## chalcopyrite cadmium silicon phosphide
r2SCAN, of the electrons alone, at long wavelengths results
birefringence Δn: 0.050
refraction index: 3.098
experimental value: size of the birefringence = 0.051 (at 2066 nm, 300 K, negative birefringence (ne < no)), refractive index = 3.16 (at 1067 nm, in the basal plane, quoted index for the OPO signal beam)

## SrBeO2 (space group Cmce)
r2SCAN results
energy above the convex hull of competing phases: 8 meV/atom

## TaNb6Bi (space group #200)
r2SCAN results
magnetization M: 0.0 Bohr magnetons per atom

## YRuSi3 (space group #107)
PBEsol, at 300 K with vibrations results
finite-temperature volume V at 300 K (DFT-PBEsol, vibrations included): 16.85 Å^3/atom

## BaPb2F6 (space group #139)
HSE06 results
calculated band-gap energy: 5.4 eV

## CsBrO3 (cesium bromate) (space group #160)
r2SCAN with spin-orbit coupling results
valence-band-edge valley splitting calculated with r²SCAN: 0.000 meV

## NaSrSb (space group #62)
HSE06 results
volume per atom: 32 Å^3/atom

## BaSrSnO4 (space group #107)
HSE06 results
calculated band-gap energy: 4.5 eV

## Ga2Al4O9 (space group #165), temperature: 300, bands: hse06, carriers: holes, doping: 19
derived from HSE06 and from r2SCAN's bands fitted to HSE06's (with spin-orbit coupling) results
calculated electronic band gap Eg with SOC included: 6.57 eV

## PdAgH2 (space group R-3m)
r2SCAN results
magnetization M: 0.0 Bohr magnetons per atom

## BaNi2Ge2 (space group #62)
r2SCAN results
density: 6.48 g/cm3
energy above the convex hull of competing phases: -32 meV/atom
cohesive energy: 4.35 eV atom⁻¹
N(EF): 0.34 per eV per atom

## TaBeB (space group #187)
r2SCAN results
ρph(300 K) along the best-conducting direction (r2SCAN): 13.49 μΩ-cm
ratio of the largest to the smallest principal resistivity calculated with r2SCAN: 1.21
r2SCAN electron-phonon resistivity at 77 K in the Ziman approximation: 1.63 μΩ-cm
temperature coefficient of the phonon-limited resistivity at 300 K: 0.47 % per K
Drude mean free time of electrons at 300 K from the r2SCAN functional: 111.6 fs
plasma energy ħω_p (r2SCAN): 1.70 eV

## β-tellurium dioxide (space group #61)
HSE06 results
calculated smallest direct band-gap energy Eg,dir: 3.61 eV
calculated electronic band gap Eg with SOC included: 3.53 eV
density: 5.32 g/cm3
energy above the convex hull of competing phases: -71 meV/atom
experimental value: optical gap = 3.7 eV (optical absorption), density = 5.91 g/cm³ (orthorhombic, 273 K)

## ZrI3 (space group P63/mcm)
r2SCAN+rVV10 results
transparency bandwidth above the lowest plasmon energy: 1.43 eV
width of the photon-energy interval showing hyperbolic behaviour: 1.13 eV
chroma C*: 12
L* colour parameter: 49
a* (CIE 1976 L*a*b*): 1
b*: -12

## L12 Pt3Pb (space group Pm-3m)
r2SCAN with the coupling to phonons results
linear specific heat coefficient at the r2SCAN level: 3.57 mJ/(mol K²)

## CaSnS2 (space group #166)
r2SCAN results
calculated band-gap energy: 1.5 eV

## CICl3 (space group #160)
r2SCAN+D4 results
magnetization M: 0.0 Bohr magnetons per atom

## CsAu2Zn2 (space group #139)
r2SCAN+rVV10 results
spin polarization P of the electric current (P < 0 for minority spin): 0.0 %
√⟨v_F²⟩: 8.88 10⁵ m/s
lowest intraband plasma frequency over all polarization directions: 4.26 eV
ρλ: 19.3 10⁻¹⁶ Ω m²
resistivity–mean free path product along the most favorable axis: 17.6 10⁻¹⁶ Ω m²
(ρλ)_max (worst axis): 24.0 10⁻¹⁶ Ω m²

## TaVP (space group #62)
r2SCAN results
heat of formation: -0.9 eV atom⁻¹

## KGeSiH (space group #156)
r2SCAN results
volume per atom: 21 Å^3/atom

## RbKCoH5 (space group Imma)
r2SCAN results
ω_max(Γ) without LO-TO splitting: 1777 cm⁻¹
strongest IR peak wavenumber: 854 cm⁻¹
strength of the most intense infrared absorption line normalised to the summed strength of all lines: 26 %
maximum IR mode intensity: 3239 km/mol per formula unit
summed intensity of all IR-active modes per unit volume: 104.33 km/mol per Å³

## Mo2BC (molybdenum borocarbide) (space group #63)
r2SCAN results
heat of formation: -0.3 eV atom⁻¹

## TeS7 (space group #8)
r2SCAN results
electron DOS mass: 1.92 m_e
smallest principal value of the conduction-band effective mass tensor: 0.64 m_e
largest principal value of the conduction-band effective mass tensor: 5.35 m_e
CB to CB+1 separation ΔE at the CBM k-point: 0.97 eV
density of states effective mass of holes mdh: 8.52 m_e
effective hole mass mh* along the direction of smallest mass: 2.24 m_e

## Ag3VO4 (space group P-43n)
HSE06 results
calculated smallest direct band-gap energy Eg,dir: 2.30 eV